Computed values

r2SCAN run on Fe2MnGe (space group P21/m, no. 11) finished: net moment = 2.1 μB per atom [experiment: Fe2MnGe (alloy, P63/mmc): saturation moment per atom = 1.375 μB (saturation magnetization)]
r2SCAN+rVV10 run on Zr3C2 (space group P-3m1, no. 164), (0001) surface plane finished: work function = 3.7 eV
r2SCAN run on GaAlTeO6 (space group P42nm), (100) surface finished: surface energy = 1.5 J/m²
r2SCAN run on Ti2Ge (space group P4/nmm) finished: shear modulus = 63 GPa, Young's modulus = 163 GPa
r2SCAN+rVV10 run on Ba10Ga4O (space group I222, no. 23), (2 1 1) surface plane finished: surface energy = 0.3 J/m²
r2SCAN run on GdAg24AlRh6F48 (space group P-1, no. 2) finished: bulk modulus = 64 GPa
HSE06 run on MgHgSeS (space group R3m) finished: calculated least direct gap = 1.24 eV
PBEsol run on Sc2Nb2AlC2Cl (space group P63/mmc) finished: shear modulus = 92 GPa, Young's modulus = 226 GPa
r2SCAN run on HfSn3O8 (space group Cmmm, no. 65) finished: shear modulus = 100 GPa, Young's modulus = 259 GPa
r2SCAN run on Zn3BeAl8O16 (space group P-4m2, no. 115) finished: volume = 9 Å³ per atom
PBEsol run on BiAs3O6 (space group P4332) finished: density = 5.32 g/cm³, energy above competing phases = 31 meV/atom
r2SCAN run on rock-salt strontium monoxide finished: density = 5.01 g/cm³, energy above competing phases = -830 meV/atom, cohesive energy = 5.29 eV/atom [experiment: density = 5.1 g/cm³ (rock-salt), cohesive energy = 5.2 eV per atom (atomization enthalpy at 298 K, from measured heats, thermochemical cycle)]
r2SCAN+rVV10 run on Se2S7 (space group P31) finished: energy of formation = 0.0 eV per atom
G0W0 with spin-orbit coupling run on zinc silicon diarsenide (space group P-42c, no. 112) finished: calculated band gap = 1.0 eV [experiment: ZnSiAs2 (chalcopyrite, I-42d): band gap = 1.7 eV (300 K, direct)]
r2SCAN run on Ba2SrSi4 (space group P42/mnm, no. 136), (1 1 1) surface plane finished: surface energy = 0.6 J/m²
r2SCAN+U run on Ba7Fe8CrAs16O44 (space group Pm) finished: energy of formation = -1.9 eV per atom
r2SCAN+rVV10 run on Ag7Hg4AlSn3MoTe8Se8 (space group P1, no. 1), (0 1 0) surface plane (remark: perhaps lowered by a distortion) finished: surface energy = 0.4 J/m²
r2SCAN run on BeGa2O4 (space group R-3, no. 148), (01-12) surface plane finished: surface energy = 1.5 J/m²
r2SCAN run on BaZr12C9O6 (space group C2/m, no. 12) finished: shear modulus = 83 GPa, Young's modulus = 208 GPa
r2SCAN run on LiThB4C4 (space group P4/mnc, no. 128), (0 0 1) surface plane finished: adsorption energy of whole CH4 in r2SCAN = -0.24 eV
r2SCAN run on Al3Mo8N16 (space group R-3m), (0001) surface finished: surface energy = 1.6 J/m²
r2SCAN run on BaHg (space group Pm-3m, no. 221), (2 2 1) surface plane finished: work function = 2.4 eV
B3LYP run on ordered Cu2Sn0.125Si0.875O3 (space group Pm, no. 6) finished: energy of formation = -1.6 eV per atom
r2SCAN run on ThSiS4 (space group I41/amd, no. 141) finished: shear modulus = 26 GPa, Young's modulus = 70 GPa